When Hg5Te4S [I-4, no. 82] is calculated with r²SCAN+rVV10, the density is 7.85 g/cm³, the energy above competing phases is 17 meV/atom, the cohesive energy is 1.84 eV/atom and the states at Fermi level is 0.00 per eV per atom.
When bcc Ta is calculated with DFT-r2SCAN, the volume is 18.1 Å³/atom. Experimentally, Ta (Im-3m) has a volume of 18.06 Å³/atom (diffraction).
When the (1 0 1) facet of HfNiGe [Pnma, no. 62] (spin polarization neglected) is calculated with DFT-r2SCAN, the surface energy is 2.04 J/m2.
We ran HSE06, on the structure from r²SCAN+U, of the electrons alone, at long wavelengths on Mn3Al2Si3O12 [Ia-3d] and found that its refractive index is 1.796 and its birefringence is 0.000. In the lab, Mn3Al2Si3O12 (Ia-3d) shows a refractive index of 1.81 (spessartite garnet, single crystal, gemstone).
We ran HSE06, as a correction to r²SCAN+rVV10 on the (0 1 -1) facet of As8Se3S9 [P-1, no. 2] and found that its ionisation energy by HSE06 at the most stable face is 6.22 eV and its electron affinity by HSE06 is 4.69 eV.
When BaRu6O12 [P4/n, no. 85] is calculated with DFT-r2SCAN, the energy of formation is -1.37 eV/atom.
We ran r²SCAN+U, scaled to measurement on cubic perovskite CsCaCl3 [Pm-3m] and found that its energy of Mn²⁺'s emission from r2SCAN+U is 2.21 eV.
We ran DFT-r2SCAN on GdMnB4 [Pbam, no. 55] and found that its bulk modulus is 191 GPa.